Computed values

When In4NiCoCa2 in Amm2 is calculated with r2SCAN (remark: doubtful: a missing or small moment may come from starting with too little spin, or none; without LO-TO splitting), the ω_max(Γ) is 192 cm⁻¹.
When ZrHfGe2O8 in I-4m2 ((100)-plane biaxial strain: +0.8%) is calculated with PBEsol (remark: without LO-TO splitting), the ω_max(Γ) is 874 cm⁻¹.
We ran PET-OMat-S (machine-learned potential) on Ca2RbCsSb2 in P4mm (remark: without LO-TO splitting) and found that its ω_max(Γ) is 185 cm⁻¹.
We ran PET-MAD-S 1.6+D3(BJ) (machine-learned potential) on Ag2Sr2PAs in P-6m2 (P = 4 GPa) (remark: without LO-TO splitting) and found that its ω_max(Γ) is 249 cm⁻¹.
We ran PBEsol+D3 on cubic BaSi2 (remark: without LO-TO splitting) and found that its ω_max(Γ) is 378 cm⁻¹. In experiments on BaSi2 (orthorhombic, Pnma), the highest zone-centre phonon is 486 cm⁻¹ (film, Raman microscopy).
When LaHSe2 in P2_1/m is calculated with r2SCAN (remark: without LO-TO splitting), the ω_max(Γ) is 2393 cm⁻¹.
When Al3B2As5 in R3m is calculated with PBEsol (remark: without LO-TO splitting), the ω_max(Γ) is 653 cm⁻¹.
We ran r2SCAN on Hg2CuSbS4 in I-42m (remark: without LO-TO splitting) and found that its ω_max(Γ) is 278 cm⁻¹.
When AlMn3V2 in Cmmm (uniaxial strain ∥ [100]: +0.8%) is calculated with PET-OMat-S (machine-learned potential) (remark: without LO-TO splitting), the ω_max(Γ) is 394 cm⁻¹.
We ran HSE06 on InCrBi2O6 in R3 (remark: without LO-TO splitting) and found that its ω_max(Γ) is 680 cm⁻¹.
When Li4Cl3Br in Pm-3m (+1.2% biaxial strain in the (001) plane) is calculated with WC (remark: without LO-TO splitting), the ω_max(Γ) is 334 cm⁻¹.
We ran HSE12s on Si3C in P-3m1 (uniaxially strained by +3% along [11-20], zero transverse strain) (remark: without LO-TO splitting) and found that its ω_max(Γ) is 778 cm⁻¹.
We ran PBEsol on NiAu2Cu in Pmmm (remark: doubtful: it relaxed to a cell whose proportions differ from the given one's by over 8%; without LO-TO splitting) and found that its ω_max(Γ) is 222 cm⁻¹.
We ran SevenNet-0+D3(BJ) (machine-learned potential) on Ga2BiLaO6 in Imm2 (remark: without LO-TO splitting) and found that its ω_max(Γ) is 660 cm⁻¹.
We ran SG4 on Sn4PtIr in P4/mmm ((001)-plane biaxial strain: -0.8%) (remark: without LO-TO splitting) and found that its ω_max(Γ) is 188 cm⁻¹.
When SnPb3O6 in R-3 (P = 3 GPa) is calculated with HSE06 (remark: without LO-TO splitting), the ω_max(Γ) is 720 cm⁻¹.